First-principles data

Crystal	Space group	System	observed	Method	Remark	Result
Ba2MnZnO2SeS	P3m1, No. 156	spins ferromagnetic	-	DFT-PBEsol	-	ΔEf -1.75 eV per atom
C5FeO5	C2/c, No. 15	+2% biaxial strain in the (001) plane, other dimensions held	-	HISS	-	theoretical minimum direct energy gap 5.496 eV
SnZnSe2	-	sheet, +3.6% biaxial strain in its plane	-	WC	-	theoretical minimum direct energy gap 1.218 eV
ordered AgBTe0.25S0.25Se1.5	P1, No. 1	-	-	hybrid DFT (HSE06)	-	atomic volume 19.2 Å³ per atom
TiTe5	Cmmm, No. 65	-	-	DFT-PBEsol	doubtful	electronic density of states near the Fermi level (within about 0.2 eV) 0.723 states/eV per atom
Mg3Zn3Se4Te2	P3m1, No. 156	on the lattice of Mg3Cd3Se4Te2	-	DFT-PBEsol	-	bulk modulus K 30 GPa
Cr3Se4	P-1, No. 2	+3% biaxial strain in the (001) plane	-	DFT-PBEsol	-	first-shell Cr bond distance (max.) 2.634 Å; strain component in the direction normal to (001) -2.552 %
Ca2TeF2	P-3m1, No. 164	-1% biaxial strain in the (11-20) plane	-	vdW-DF2	-	theoretical minimum direct energy gap 1.395 eV
C18H12N2O2	C2, No. 5	at 4 GPa	-	r2SCAN+D3(BJ)	doubtful: two programs disagree under rVV10	cell parameter along the b axis 7.856 Å
Pt2AgCu3	P4/mmm	-	-	vdW-DF3-opt1	-	atomic volume 13.6 Å³ per atom
Ag2TeCl6	R-3, No. 148	-	-	HSE06+D3(BJ)	-	theoretical minimum direct energy gap 3.587 eV
Cs2CrClBr5	I4mm, No. 107	-	-	PET-OMat-S (machine-learned potential)	-	ΔEf -1.38 eV per atom
ordered Mg0.4Cd0.4Hg0.2Te	Cm, No. 8	-	-	DFT (r2SCAN)	-	lattice parameter along the a axis 15.26 Å; cell parameter along the b axis 4.624 Å; length of lattice vector c 11.30 Å; crystallographic density Dx 5.326 g/cm³; average nearest-neighbor distance 2.809 Å; cell angle beta (conventional cell) 119.5 °
Mn2Zr2CSn2	I4/mmm	-	-	DFT (r2SCAN)	doubtful	ΔEf -0.49 eV per atom
LaFe4Al8	I4/mmm	-	-	TM	-	electronic density of states near the Fermi level (within about 0.4 eV) 0.564 states/eV per atom; DOS spin polarization near EF -36.40 %; largest local spin magnetic moment μ_spin 1.588 Bohr magnetons
C34H24O2	C2/c, No. 15	-	-	DFT (LDA)	doubtful: it includes the strain energy of another functional's geometry	ΔEf -0.04 eV per atom
L12 TaCo3	Pm-3m	-3% uniaxial strain along [111]	-	DFT (r2SCAN)	-	theoretical energy gap 0.00 eV
ordered CsI1.5Br0.5	C2/m, No. 12	-	-	DFT-PBEsol	doubtful	me* 0.88 m0
Fe3Ir	P4/mmm, No. 123	-	-	DFT-PBEsol	-	elastic stiffness coefficient c12 91.57 GPa; elastic stiffness coefficient c13 188.1 GPa; elastic stiffness coefficient c33 301.4 GPa; elastic stiffness coefficient c44 143.5 GPa; largest local spin magnetic moment μ_spin 2.671 Bohr magnetons; ν_VRH 0.304
MnNi6	C2/m, No. 12	-	-	DFT-PBEsol	-	ΔEf 0.00 eV per atom
ZnTiO3	I4/mcm	-	-	vdW-DF-C09	doubtful	mh* (harmonic average over directions) 0.600 m0
Mo2W2S7Te	P3m1	+1.6% uniaxial strain along [11-20], other dimensions held	-	HSE06+D3	-	average nearest-neighbor distance 2.414 Å; shortest bond length from Mo to its first coordination sphere 2.374 Å; first-shell Mo bond distance (max.) 2.675 Å
LaRuPbSi	P21/m, No. 11	+1% uniaxial strain along [010]	-	DFT-PBEsol	-	atomic volume 22.0 Å³ per atom
vanadium(IV) telluride	P63mc, No. 186	+0.75% biaxial strain in the (0001) plane	unstrained VTe2 (C2/m): volume 24.47 Å³/atom (diffraction)	rev-vdW-DF2	-	atomic volume 25.3 Å³ per atom
indium(II) oxide	P41212, No. 92	-	-	DSH	-	theoretical energy gap 4.36 eV
Lu3Ru2Al	P4/mmm	-	-	mBEEF	doubtful: it includes the strain energy of another functional's geometry	ΔEf -0.51 eV per atom
Nb2MoIrO8	Imm2, No. 44	-	-	MS1	-	net spin moment 0.08 μ_B/atom
Co3Ag4Cu	P2/m, No. 10	-	-	DFT (r2SCAN)	-	electronic density of states near the Fermi level (within about 0.2 eV) 0.525 states/eV per atom; DOS spin polarization near EF -47.29 %; largest local spin magnetic moment μ_spin 2.022 Bohr magnetons
CuSnS3	R-3, No. 148	-	-	r2SCAN+D3(BJ)	-	atomic volume 20.7 Å³ per atom
CsRbCd2SbAs	Amm2	-	-	hybrid DFT (HSE06)	-	crystallographic density Dx 5.233 g/cm³; average nearest-neighbor distance 3.108 Å; lattice parameter along the a axis 9.572 Å; cell parameter along the b axis 9.574 Å; length of lattice vector c 17.73 Å
CaNi2Pd2Pb6	Amm2, No. 38	-	-	DFT-PBEsol	-	bulk modulus K 73 GPa
cesium hexachlorotantalate(V)	R-3, No. 148	-	-	WC	without LO-TO splitting	top zone-centre optical mode 384 cm-1